Calculated properties

| Formula | Symmetry | Case | Theory | Remark | Volume [Å^3/atom] | expt. |
|---|---|---|---|---|---|---|
| rock-salt InAs | - | +1% isotropic strain within the (001) plane | PET-OMat-S (machine-learned potential) | - | 24.1 | unstrained InAs (F-43m): volume 27.79 Å³/atom (diffraction) |
| ZrWS4 | P-6m2 | - | vdW-DF-cx | - | 19.4 | - |
| Hf$_{2}$TiV$_{6}$Mn$_{3}$ | Immm | - | PET-OMat-S (machine-learned potential) | - | 14.3 | - |
| Zr4Te3Se5 | Cm | - | rVV10 | - | 28.3 | - |
| ordered La$_{3}$Al$_{1.5}$Ga$_{0.5}$Ge | C2 | - | PET-MAD-S 1.6 (machine-learned potential) | - | 28.0 | - |
| SbS$_{2}$ | C2/m | - | r2SCAN+D3(BJ) | - | 23.9 | - |
| TiW$_{2}$ | Cmme | - | PET-OMat-S (machine-learned potential) | - | 16.4 | - |
| HfZrGe2O8 | Cm | - | r2SCAN meta-GGA | - | 12.2 | - |
| ordered CaMg$_{2}$S$_{0.5}$Se$_{2.5}$ | P$\bar{1}$ | - | PET-OMat-S+D3(BJ) (machine-learned potential) | - | 21.3 | - |
| CuGaGe | F$\bar{4}$3m | - | DFT (PBEsol) | - | 16.2 | - |
| Mg$_{2}$HfO$_{4}$ | C2/m | - | DFT (PBEsol) | - | 12.7 | - |
| TiNi$_{4}$Au | F$\bar{4}$3m | - | r2SCAN meta-GGA | - | 12.2 | - |
| CaMn2P2 | P-3m1 | - | PET-OMat-S (machine-learned potential) | - | 17.0 | - |
| AgF | P6$_{3}$/mmc | -2.4% isotropic strain within the (0001) plane | HSE06 hybrid DFT | doubtful: it relaxed to a cell whose proportions differ from the given one's by over 8% | 14.9 | unstrained AgF (Fm-3m): volume 14.89 Å³/atom (diffraction) |
| CrPt$_{2}$Pd | P4/mmm | - | HSE03 | - | 14.9 | - |
| NbN | P-62m | - | OFR2 | - | 11.4 | NbN (Fm-3m): volume 10.47 Å³/atom (diffraction) |
| Mg$_{3}$Sc$_{2}$Os | P4/mmm | - | LAK | - | 21.2 | - |
| Zr$_{3}$W | Immm | - | HSE06 hybrid DFT | - | 21.2 | - |
| LaNi$_{4}$Ge | Cmmm | - | BEEF-vdW | - | 15.2 | - |
| Al3AgIrMo3 | P3m1 | - | DFT (PBEsol) | - | 16.2 | - |
| WIr$_{2}$Si$_{2}$ | P$\bar{3}$m1 | - | r2SCAN+rVV10 | - | 14.8 | - |
| ordered Ta$_{0.5}$Nb$_{0.5}$Mo$_{3}$ | P4/mmm | +2% isotropic strain within the (100) plane | DFT (PBEsol) | - | 16.1 | - |
| AlLaPtAu | R3m | - | BEEF-vdW | - | 22.3 | - |
| TaWV$_{2}$C$_{4}$ | P2/m | - | HISS+SOC | - | 9.6 | - |